DFT results

Crystal; Symmetry; System; Functional; Remark; Result; measured
Y2BiO2; I4/mmm; +3% uniaxial strain along [100]; DFT (PBEsol); -; "density of states within about 0.2 eV of the Fermi energy 0.125 states/eV per atom; uniaxial stress (tension positive) 2.571 GPa"; -
orthorhombic Mg2SnGeN4; Pmn2_1, no. 31; -; DFT (PBEsol); doubtful; hole eff. mass (directional harmonic avg.) 0.639 mₑ; -
SrHfIrAl; F-43m; -; DFT-LDA; -; theoretical min. direct gap 1.171 eV; -
rhombohedral GaAlB3N5; R3m, no. 160; -; DFT (PBEsol); -; "polycrystalline transverse sound velocity 6.217 km s⁻¹; Debye temperature derived from elastic moduli 1035 K"; -
trigonal NiRe2O8 (nickel rhenium oxide); P-3m1, no. 164; +1% equibiaxial strain in (0001); r2SCAN+rVV10; -; "length of lattice vector a 5.699 Å; unit cell dimension c 5.856 Å; density 5.636 g/cm^3; mean nearest-neighbor separation 1.749 Å; minimum first-shell distance around Ni 1.999 Å; longest Ni bond length in the first coordination shell 1.999 Å"; unstrained NiRe2O8 (P-3m1): a = 5.672 Å (single crystal, 295 K, single-crystal X-ray diffraction)
cubic TaIrSi (tantalum iridium silicide); F-43m, no. 216; -; HSE06 hybrid DFT; -; theoretical min. direct gap 2.243 eV; -
tetragonal WMoSn intermetallic; I4/mmm, no. 139; -; DFT (PBEsol); without LO-TO splitting; highest phonon wavenumber at q = 0 (without LO–TO splitting) 250 cm^-1; -
hexagonal HfTiB4 (hafnium titanium boride); P6/mmm, no. 191; -; r2SCAN meta-GGA; -; formation energy per atom -1.09 eV/atom; -
cubic Nb3Se (niobium selenide); Pm-3n, no. 223; -; PET-OMat-S (machine-learned potential); without LO-TO splitting; highest phonon wavenumber at q = 0 (without LO–TO splitting) 273 cm^-1; -
orthorhombic W4Mo intermetallic; Fmmm, no. 69; under uniaxial strain of +2.4% in the [010] direction, other dimensions fixed; DFT (PBEsol); without LO-TO splitting; highest phonon wavenumber at q = 0 (without LO–TO splitting) 230 cm^-1; -
massicot (PbO); -; -; DFT-LDA; -; mean atomic volume 18.2 Å3/atom; volume 19.30 Å³/atom (diffraction)
cubic HgRh2O4 (mercury rhodium oxide); Fd-3m, no. 227; -; DFT (PBEsol); -; theoretical min. direct gap 0.518 eV; -
Sc2GaAlN4; C2/m; -; DFT (PBEsol); -; formation energy per atom -1.38 eV/atom; -
trigonal TaTiSiC3; P3m1, no. 156; -; vdW-DF2; -; mean atomic volume 13.3 Å3/atom; -
Ba3MgN2O; P4/mmm; -; evGW0@r2SCAN; -; theoretical min. direct gap 0.783 eV; -
monoclinic La4S2TeSeH4; C2/m, no. 12; -0.75% equibiaxial strain in (010); r2SCAN meta-GGA; -; "longest S bond length in the first coordination shell 3.044 Å; lattice strain Δd/d_0 of the (010) planes 0.428 %"; -
monoclinic Cu2MgSiO4; C2/m, no. 12; -; Hartree-Fock; -; theoretical E_gap 11.40 eV; -
cubic CaAg2In intermetallic; Fm-3m, no. 225; at 3 GPa; DFT (PBEsol); without LO-TO splitting; highest phonon wavenumber at q = 0 (without LO–TO splitting) 217 cm^-1; -
BeCu2SiS4; I-42m; +2% biaxial strain in the (100) plane; HSE03; -; theoretical E_gap 2.47 eV; -
orthorhombic Gd2Ni2Sn intermetallic; Immm, no. 71; -; HSE06 hybrid DFT; -; net spin moment 2.87 μB/atom; -
Pb2Zn2STe3; Pm; -; r2SCAN meta-GGA; -; formation energy per atom -0.50 eV/atom; -
rhombohedral ScAs3Se6; R3m, no. 160; -; mBEEF; doubtful: it includes the strain energy of another functional's geometry; formation energy per atom -0.45 eV/atom; -
tetragonal NbPd2Al intermetallic; P4/mmm, no. 123; -; HISS+SOC; -; mean atomic volume 15.0 Å3/atom; -
Ba2CrTeO6; Fm-3m; -; HSE06 hybrid DFT; -; theoretical E_gap 0.00 eV; -
hexagonal CdCo3Ge2 (cadmium cobalt germanide); P6/mmm, no. 191; -; HSE03; -; theoretical E_gap 0.00 eV; -
monoclinic BiRhI6 (bismuth rhodium iodide); C2, no. 5; -0.75% axial strain in the [100] direction; r2SCAN+D3(BJ); -; softest optical mode frequency at q = 0 (negative if unstable) 19.26 cm^-1; -
trigonal GaBNP; P3m1, no. 156; -3.6% equibiaxial strain in (0001); PET-OMat-S (machine-learned potential); -; mean atomic volume 11.3 Å3/atom; -
monoclinic ZnWO4 (zinc tungsten oxide); C2/c, no. 15; -; rVV10; -; "length of lattice vector a 6.541 Å; lattice parameter b 12.69 Å; unit cell dimension c 4.827 Å; density 6.995 g/cm^3; mean nearest-neighbor separation 1.867 Å; angle β between the conventional lattice vectors a and c 132.1 degrees"; ZnWO4 (P2/c): density 7.87 g/cm³
Ga6AlAsSb6; Imm2; +0.5% uniaxial strain along [100]; DFT (PBEsol); -; "elastic strain energy 0.182 meV atom⁻¹; uniaxial stress (tension positive) 0.420 GPa"; -
rhombohedral Ti2Fe3P2 (titanium iron phosphide); R3m, no. 160; -; PBEsol+U; -; electron effective mass 0.68 mₑ; -
rhombohedral Be2Cd2S3Te; R3m, no. 160; -; vdW-DF3-opt2; -; mean atomic volume 21.8 Å3/atom; -
trigonal HfZr3SSe7; P3m1, no. 156; -; rVV10; without LO-TO splitting; highest phonon wavenumber at q = 0 (without LO–TO splitting) 298 cm^-1; -